{"formula": "NiPt7", "sg": "P4/mmm", "case": "far pair", "xc": "r2SCAN", "remark": "doubtful", "pairwise interaction energy ΔE_int (positive = repulsive) [eV]": -0.503}
{"formula": "Zn2HfO4", "sg": "Fd-3m", "case": "neutral vacant Zn site, relative to the pure elements, supercell of 28 atoms", "xc": "PBE", "formation energy [eV]": 5.29}
{"formula": "RuIr", "sg": "R-3m", "xc": "PW91", "DOS near EF (about ±0.2 eV) [states/eV per atom]": 0.941, "mean Fermi speed [10⁵ m/s]": 6.789}
{"formula": "ordered Sn0.5Si0.5O2", "sg": "P-421m", "case": "(001) surface, film 11.9 angstroms in thickness", "xc": "PW91", "remark": "doubtful: it includes the strain energy of another functional's geometry", "specific surface energy [J m⁻²]": 2.27}
{"formula": "MnVO4", "case": "thin (100)-oriented layer, thickness ≈ 10 Å, indexed as {110} in the underlying tetragonal cell, S substituted for the outermost O", "xc": "PBE", "average nearest-neighbor distance ⟨dNN⟩ [Å]": 1.921, "thickness d from the bottommost to the topmost atom [Å]": 10.09, "nearest-neighbor distance between a substituted site and the rest of the film [Å]": 2.260}
{"formula": "β-MgCl2", "sg": "P-3m1", "case": "sheet, 2 layers", "xc": "PBE0", "calculated bandgap [eV]": 7.88, "experiment": "bulk MgCl2 (R-3m): band gap = 9.2 eV"}
{"formula": "TiNbO4", "sg": "Cmmm", "xc": "PBEsol", "mean atomic volume [Å^3/atom]": 11.0}
{"formula": "Ti2TaNbC4", "sg": "Cm", "xc": "PBEsol", "DOS near EF (about ±0.4 eV) [states/eV per atom]": 0.297}
{"formula": "Ta6C5Si", "case": "thin (100)-oriented layer, around 10 Å thick, {110} surface in the parent cubic setting, substitutional Mo on the outermost Ta sites", "xc": "r2SCAN", "calculated bandgap [eV]": 0.00}
{"formula": "Hf2ZrS2Se4", "sg": "P3m1", "xc": "LDA", "calculated occupied-unoccupied gap [eV]": 0.123}
{"formula": "MnSe (manganese selenide)", "sg": "P-3m1", "case": "neutral O interstitial defect, supercell of 36 atoms", "xc": "PBEsol", "remark": "doubtful: the moment doesn't fit the electron count, so bands are partly filled on this k-mesh", "total spin moment per cell [Bohr magnetons]": 0.664, "largest on-site spin moment [Bohr magnetons]": 3.916}
{"formula": "tetragonal silicon disulfide", "case": "(110) surface, film 13.3 angstroms in thickness", "xc": "MS2", "remark": "doubtful: it includes the strain energy of another functional's geometry", "specific surface energy [J m⁻²]": 0.70}
{"formula": "ordered SnS0.5Se0.5", "sg": "Pmn21", "xc": "rVV10", "cell length a [Å]": 4.156, "b-axis length [Å]": 11.70, "c [Å]": 4.521}
{"formula": "HfTiO4", "sg": "Pmc21", "case": "neutral O vacancy (next to 2 Ti), 24-atom cell", "xc": "HSE06", "calculated largest energy gap near the Fermi level [eV]": 3.184, "calculated occupied-unoccupied gap [eV]": 1.558, "experiment": "HfTiO4 (orthorhombic, Pbcn): optical gap = 3.42 eV (nanostructure, nanocrystalline sputtered film, allowed indirect transition, optical transmission)"}
{"formula": "Na2MgSn", "sg": "P63/mmc", "case": "(10-10) surface, film 13.0 angstroms in thickness", "xc": "PBE", "remark": "doubtful: it includes the strain energy of another functional's geometry", "specific surface energy [J m⁻²]": 0.69}
{"formula": "defect chalcopyrite zinc indium telluride", "xc": "rSCAN", "harmonic average of the effective mass of holes over crystal directions [m_0]": 0.242}
{"formula": "Li4AgCuSb2", "sg": "R3m", "case": "(11-20) surface, 11.5 Å film", "xc": "r²SCAN+D4", "VBM depth below vacuum [eV]": 3.54}
{"formula": "Si3Ge2Sn", "sg": "Cm", "xc": "r2SCAN", "remark": "doubtful: the gap is so narrow that the bands may be inverted", "harmonic average of the effective mass of holes over crystal directions [m_0]": 0.134}
{"formula": "Fe3CoPdNi", "sg": "Amm2", "case": "(010) surface, 5.5 Å film", "xc": "r2SCAN", "remark": "doubtful", "DOS near EF (about ±0.2 eV) [states/eV per atom]": 0.759, "spin polarisation of the electronic states near the Fermi level [%]": -68.19}
{"formula": "ordered Sc2SeTe1.5S0.5", "case": "nanosheet", "xc": "PBE", "remark": "doubtful: it includes the strain energy of another functional's geometry", "formation enthalpy [eV per atom]": -1.43}
{"formula": "ZrTiNb2N4", "sg": "C2/m", "xc": "PBE", "mean atomic volume [Å^3/atom]": 10.9}
{"formula": "Al7BSb4As4", "sg": "Pm", "xc": "PBEsol", "DOS near EF (about ±0.4 eV) [states/eV per atom]": 0.067, "energy relative to the composition-weighted average of B2SbAs and Al2SbAs in their R3m forms [meV atom⁻¹]": 102.4}
{"formula": "GeP", "sg": "C2/m", "case": "sheet, 2 layers", "xc": "optB86b-vdW", "calculated direct gap Eg,dir [eV]": 0.981, "experiment": "bulk GeP (C2/m): band gap = 0.9 eV"}
{"formula": "hcp Al", "sg": "P63/mmc", "case": "(10-10) surface, 4.9 Å film", "xc": "PBEsol", "DOS near EF (about ±0.2 eV) [states/eV per atom]": 0.485}
{"formula": "ordered Sn0.25Ge0.75", "sg": "P3m1", "case": "neutral Ge antisite on the Sn site (site 1 of 2), in the tin-rich limit, using a cell of 32 atoms", "xc": "LDA", "formation energy [eV]": -0.33}
{"formula": "NbWTe4", "case": "nanosheet", "xc": "PBEsol", "workfunction [eV]": 4.99}
{"formula": "MgB2TiO6", "sg": "R-3", "case": "Zr substituting for Ti, 1 in 4", "xc": "r2SCAN", "calculated largest energy gap near the Fermi level [eV]": 3.352, "calculated occupied-unoccupied gap [eV]": 3.352}
{"formula": "4H-germanium", "sg": "P63/mmc", "case": "(0001) surface, 13.4 Å slab, dangling bonds saturated with H", "xc": "MS2", "VBM depth below vacuum [eV]": 4.60}
{"formula": "Cd3SSeTe", "sg": "P3m1", "xc": "HSEsol", "calculated largest energy gap near the Fermi level [eV]": 0.750, "calculated occupied-unoccupied gap [eV]": 0.750}
{"formula": "ordered SnS0.5Te0.5", "sg": "R-3m", "case": "(11-20) surface, film 8.5 angstroms in thickness", "xc": "SCAN", "remark": "doubtful: it includes the strain energy of another functional's geometry", "specific surface energy [J m⁻²]": 0.16}
{"formula": "PtCu2", "sg": "Immm", "case": "(110) surface, film 10.9 angstroms in thickness", "xc": "RPBE", "DOS near EF (about ±0.2 eV) [states/eV per atom]": 0.414}
{"formula": "ScAlO3 (scandium aluminate)", "sg": "R3c", "xc": "PBEsol", "harmonic average of the effective mass of holes over crystal directions [m_0]": 1.106, "GH [GPa]": 105.4, "Young's modulus (Voigt–Reuss–Hill average) [GPa]": 267.1, "elastic tensor component C11 [GPa]": 386.2, "elastic tensor component C12 [GPa]": 177.2, "experiment": "ScAlO3 (perovskite, Pnma): shear modulus = 140 GPa (isotropic aggregate)"}